{"formula": "BeMnTe2", "sg": "I-42d", "xc": "HSE", "theoretical min. direct gap [eV]": 2.882, "hole effective mass (harmonic mean over directions) [m₀]": 0.431, "largest atomic spin magnetic moment [Bohr magnetons]": 4.453, "median optical transition energy E_med [eV]": 5.875}
{"formula": "CsNa2Bi", "sg": "R3m", "xc": "HSE12s", "theoretical min. direct gap [eV]": 0.336}
{"formula": "ordered Cd0.75Hg0.25S", "sg": "R3m", "case": "ε_biax = +1% in the (11-20) plane", "xc": "HSE", "theoretical min. direct gap [eV]": 1.406, "median optical transition energy E_med [eV]": 6.417}
{"formula": "Ba2SH2", "sg": "I4/mmm", "xc": "SCAN0", "theoretical min. direct gap [eV]": 4.368, "median optical transition energy E_med [eV]": 8.155}
{"formula": "NiSiS", "sg": "Pca2_1", "case": "same cell size and shape as PtSiS", "xc": "HSE", "theoretical min. direct gap [eV]": 1.166, "hole effective mass (harmonic mean over directions) [m₀]": 0.372}
{"formula": "ordered BiSbSe1.5Te1.5", "sg": "R3m", "xc": "mBEEF", "theoretical min. direct gap [eV]": 0.285}
{"formula": "AlSBr", "sg": "P2_1/m", "case": "same cell size and shape as AlSCl", "xc": "HSE06+D3(BJ)", "theoretical min. direct gap [eV]": 3.864}
{"formula": "Pt3S2Te2Se2", "case": "two-dimensional crystal", "xc": "GGA-PBEsol", "theoretical min. direct gap [eV]": 0.896}
{"formula": "BeZn6Te7", "sg": "R3", "xc": "HSEsol", "theoretical min. direct gap [eV]": 2.535}
{"formula": "C16H6N4O4", "sg": "P21", "case": "at 3 GPa", "xc": "PBE0", "theoretical min. direct gap [eV]": 2.701}
{"formula": "ordered Mg0.5Zn0.25Hg0.25Se", "sg": "Cm", "case": "uniaxially strained by +2% along [100]", "xc": "GGA-PBEsol", "theoretical min. direct gap [eV]": 0.911}
{"formula": "Rb2SnCl4I2", "sg": "I4/mmm", "xc": "PBEsol+D3(BJ)", "theoretical min. direct gap [eV]": 0.947}
{"formula": "KPF6", "sg": "R-3", "xc": "HISS", "theoretical min. direct gap [eV]": 11.43, "hole effective mass (harmonic mean over directions) [m₀]": 6.179}
{"formula": "Sr3MgFe2O9", "sg": "P-3m1", "case": "ε_biax = -4.5% in the (0001) plane", "xc": "SOGGA11", "theoretical min. direct gap [eV]": 0.576}
{"formula": "W2TiSe6", "sg": "P-6m2", "xc": "HISS", "theoretical min. direct gap [eV]": 1.476}
{"formula": "MgSn2Br6", "sg": "C2/m", "xc": "HSE", "theoretical min. direct gap [eV]": 3.654, "hole effective mass (harmonic mean over directions) [m₀]": 1.078}
{"formula": "GaAl2Sb3", "sg": "P3m1", "xc": "HSE", "theoretical min. direct gap [eV]": 1.320}
{"formula": "BaLuCuS3", "sg": "Cmcm", "xc": "WC", "theoretical min. direct gap [eV]": 1.254}
{"formula": "FeGaAl", "sg": "I4mm", "case": "under 8 GPa pressure", "xc": "r²SCAN+rVV10", "theoretical min. direct gap [eV]": 0.678}
{"formula": "CaTaNO2", "sg": "I4/mcm", "experimental value": "CaTaNO2 (orthorhombic perovskite, Pnma): band gap = 2.47 eV (powder, UV-vis diffuse reflectance)", "xc": "HSE", "theoretical min. direct gap [eV]": 2.430}
{"formula": "Mg2PbZnTe4", "sg": "Pm", "xc": "MN12-SX", "theoretical min. direct gap [eV]": 2.137}
{"formula": "double perovskite Ba2InNbO6", "xc": "TASK", "theoretical min. direct gap [eV]": 4.691}
{"formula": "Sr3Ga3Ge2TaO14", "sg": "P321", "xc": "HSE", "theoretical min. direct gap [eV]": 5.451}
{"formula": "Au2ClF3", "sg": "C2", "case": "+5.4% shear strain between [001] and [010]", "xc": "HSE06+D3(BJ)", "theoretical min. direct gap [eV]": 0.793}
{"formula": "MgHg5SeTe5", "sg": "P3m1", "xc": "SCAN0", "theoretical min. direct gap [eV]": 0.757}
{"formula": "ScZn3AlO6", "sg": "R3m", "case": "under 4.5 GPa pressure", "xc": "GW (G0W0 from r²SCAN)", "theoretical min. direct gap [eV]": 4.259}
{"formula": "LiAgAlInS4", "sg": "I-4", "case": "+1.5% shear deformation between [001] and [100]", "xc": "evGW0@r²SCAN", "theoretical min. direct gap [eV]": 3.502}
{"formula": "AgAuGa2Se4", "sg": "I-4", "case": "uniaxially strained by +0.75% along [100]", "xc": "r²SCANh", "theoretical min. direct gap [eV]": 0.759}
{"formula": "TiPt2SSe5", "sg": "Cm", "xc": "LDA", "theoretical min. direct gap [eV]": 0.522}
{"formula": "AlSeF", "sg": "P-1", "xc": "DD-RSH-CAM", "theoretical min. direct gap [eV]": 4.999}
{"formula": "SnGaBO4", "sg": "Pnma", "xc": "revTPSS", "theoretical min. direct gap [eV]": 3.195}
{"formula": "FrRbNaSb", "sg": "P-3m1", "xc": "B1WC", "theoretical min. direct gap [eV]": 0.955}